First-principles data

alpha-RbAlF4 (space group P4/mbm, tetragonal) by DFT-PBE -> volume 14.5 A^3/atom; vs measured: volume = 13.75 Å³/atom (diffraction)
Hf4Zr4C3N5 (space group Cm, monoclinic) by DFT-PBEsol -> calculated bandgap 0.00 eV